trigonal La2N3 (space group P-3m1); r2SCAN+SOC; calculated band gap 0.0 eV
orthorhombic Al4AsSb3 (space group Fmm2); hybrid DFT (HSE06); calculated band gap 1.7 eV
hexagonal CuYSi (space group P63/mmc); DFT (LDA); calculated band gap 0.0 eV
monoclinic Bi2Ba2O7 (space group C2/m); r2SCAN+rVV10; calculated band gap 1.5 eV
monoclinic WHfO5 (space group Pm), +2% equibiaxial strain in (001); HSE06@PBE; calculated band gap 3.2 eV
Ta3NbRu4 (space group I4/mmm), +1.6% uniaxial strain along [110], other dimensions held; DFT-PBEsol; calculated band gap 0.0 eV
monoclinic Zn2PbK2S4 (space group C2/m); DFT-PBEsol; calculated band gap 1.5 eV
HgCd3S3Te (space group P3m1), on the lattice of HgZn3S3Te; HSEsol; calculated band gap 0.2 eV
orthorhombic C2H10N2O5 (space group P21212), +0.8% equibiaxial strain in (100); RS-DDH; calculated band gap 7.5 eV
LaNiGeN (space group P4/nmm); DFT-PBEsol; calculated band gap 0.0 eV
Ti2VS4Te2 (space group P3m1); HSE06+D3(BJ); calculated band gap 0.0 eV
Al4InP2Sb3 (space group Imm2), +1.5% uniaxial strain along [001], other dimensions held; DFT-PBEsol; calculated band gap 0.7 eV
cubic Cr3Ge (space group Pm-3n), +1% uniaxial deformation along [111]; hybrid DFT (HSE06); calculated band gap 0.0 eV; vs experiment: unstrained Cr3Ge (A15, Pm-3n): band gap 0 eV (a metal, no gap)
CaAuBi (space group P63mc), +1.5% biaxial strain in the (0001) plane; hybrid DFT (HSE06); calculated band gap 0.0 eV
orthorhombic HgZnCdMgTe4 (space group Pmm2); optB86b-vdW; calculated band gap 0.6 eV
Dy2RePt3Si4 (space group P-4m2); HSE12; calculated band gap 0.0 eV
orthorhombic ZnPb3SSe3 (space group Amm2), at a pressure of 2 GPa; mTASK; calculated band gap 1.2 eV
tetragonal Cu3Co4 (space group I4/mmm); hybrid DFT (HSE06); calculated band gap 0.0 eV
1T-PdSe2, uniaxial ε_[0001] = +2.4%, ε⊥ = 0; HSE12s; calculated band gap 0.0 eV; vs experiment: PdSe2 (orthorhombic, Pbca): band gap 0.4 eV (polycrystal, thermal gap, p-type)
tetragonal NbSrNO2 (space group P4/mmm); vdW-DF; calculated band gap 0.0 eV; vs experiment: NbSrNO2 (perovskite, I4/mcm): band gap 1.8 eV (powder, UV-vis diffuse reflectance spectroscopy)
hexagonal CoMoGe (space group P63mc), at a pressure of 6 GPa; DFT-PBEsol; calculated band gap 0.0 eV
orthorhombic TiAg2S2Te (space group Cmc21); hybrid DFT (HSE06); calculated band gap 1.5 eV
TiCo2Al5 (space group P2/m); hybrid DFT (HSE06); calculated band gap 0.0 eV
trigonal Ga2Zn2YCa (space group P-3m1), +2% equibiaxial strain in (0001); hybrid DFT (HSE06); calculated band gap 0.0 eV